Sn<sub>2</sub>Pt<sub>2</sub>S<sub>7</sub>Te (Cm, monoclinic), Sn<sub>Pt</sub> (q = 0), 24-atom cell, chemical potentials of the pure elements; DFT-LDA (remark: doubtful: it includes the strain energy of another functional's geometry); formation energy: 0.01 eV
Fe<sub>3</sub>Co<sub>2</sub>Ni<sub>7</sub> (C2, monoclinic), (001) surface plane, 6.0 Å thick layer; GGA-PBEsol (remark: doubtful); spin polarisation of the electronic states near the Fermi level: -60.98 %
BeCu2I4 (I-42m), neutral Be vacancy, 35-atom cell; r2SCAN meta-GGA; average outward displacement of the defect's nearest neighbors: 0.044 Å; largest displacement magnitude among host-lattice atoms: 0.129 Å
V<sub>3</sub>Mo<sub>3</sub>Si<sub>2</sub> (R32, rhombohedral), (10-10) surface plane, 5.8 Å thick layer; HSE06 hybrid DFT; computed electronic band gap: 0.00 eV
rock-salt SnSe (Fm-3m, cubic), Rh<sub>Sn</sub>, 1 out of 27; GGA-PBEsol (remark: doubtful); net spin magnetic moment per cell: 0.250 Bohr magnetons; largest local magnetic moment (spin contribution): 0.122 Bohr magnetons
tetragonal SrTiO3 (I4/mcm), Sc substituting for Ti, 1 in 8; GGA-PBEsol (remark: doubtful); net spin magnetic moment per cell: 0.160 Bohr magnetons; largest local magnetic moment (spin contribution): 0.009 Bohr magnetons
NiVO<sub>4</sub> (C2/m, monoclinic); SevenNet-0 (machine-learned potential) (remark: without LO-TO splitting); highest-frequency Γ mode without LO–TO splitting: 838 cm^-1
SrRh<sub>2</sub>As<sub>2</sub> (I4/mmm, tetragonal), (101) surface plane, 11.4 Å thick layer; HISS; density of states within about 0.2 eV of the Fermi energy: 0.245 states/eV per atom
KAsF<sub>6</sub> (R-3m, rhombohedral); mTASK; computed smallest direct gap: 8.334 eV
MgCu2-type BaPt<sub>2</sub>; r2SCAN meta-GGA; lattice parameter a: 7.989 Å [experiment: a = 7.92 Å (powder)]
Tm<sub>2</sub>Pd<sub>2</sub>In (P4/mbm, tetragonal); GGA-PBEsol; lattice parameter a: 7.510 Å; unit-cell parameter c: 3.761 Å; density: 10.42 g/cm³; average nearest-neighbour interatomic distance: 2.829 Å; smallest interatomic separation: 2.773 Å
WRh3 (P63/mmc); GGA-PBEsol; formation energy: -0.30 eV per atom
MoNiCu<sub>2</sub> (P4mm, tetragonal); DFT-LDA; density of states within about 0.2 eV of the Fermi energy: 0.681 states/eV per atom; mean magnitude of the group velocity on the Fermi surface: 3.567 10⁵ m/s
Li<sub>3</sub>LaAs<sub>2</sub> (P-3m1, trigonal), (10-10) surface plane, 11.2 Å thick layer; vdW-DF2; computed smallest direct gap: 0.552 eV
Mg<sub>8</sub>In<sub>3</sub> (C2/m, monoclinic), (100) surface plane, 9.6 Å thick layer; MACE-MPA-0 (machine-learned potential); γ<sub>surf</sub>: 0.63 J/m2
SrRu<sub>2</sub>SiP (I4mm, tetragonal); PET-MAD-S 1.6 (machine-learned potential); VRH shear modulus G: 60.02 GPa; Young's modulus (Voigt–Reuss–Hill average): 139.9 GPa; C<sub>11</sub>: 216.5 GPa; C<sub>12</sub>: 70.76 GPa; C<sub>13</sub>: 35.37 GPa; C<sub>33</sub>: 57.21 GPa
Ag<sub>8</sub>Sb (I4/mmm, tetragonal), (100) surface plane, 13.0 Å thick layer; GGA-PBEsol; WF: 4.21 eV
TiV<sub>2</sub>Mo (Fm-3m, cubic); DFT-LDA; density of states within about 0.2 eV of the Fermi energy: 1.802 states/eV per atom; mean magnitude of the group velocity on the Fermi surface: 3.586 10⁵ m/s
Mg2Ga4SnGeN8 (Amm2); TASK; electron effective mass: 0.21 m_0
Rh<sub>2</sub>Pt<sub>3</sub> (I4/mmm, tetragonal), (001) surface plane, 9.7 Å thick layer; HSE03; computed electronic band gap: 0.00 eV
Ti<sub>4</sub>MoC<sub>4</sub> (I4/m, tetragonal), (001) surface plane, 8.6 Å thick layer; r²SCAN+SOC; γ<sub>surf</sub>: 1.75 J/m2
GdCu (Pm-3m, cubic), (110) surface plane, 14.6 Å thick layer; PET-OMat-S (machine-learned potential); γ<sub>surf</sub>: 0.68 J/m2
BaMg<sub>2</sub>Ga<sub>6</sub> (Immm, orthorhombic), (100) surface plane, 4.3 Å thick layer; GGA-PBEsol; WF: 3.28 eV
La<sub>3</sub>Mn<sub>2</sub>N<sub>5</sub> (Immm, orthorhombic); PET-OMat-S (machine-learned potential) (remark: not the ground state; without LO-TO splitting); highest-frequency Γ mode without LO–TO splitting: 578 cm^-1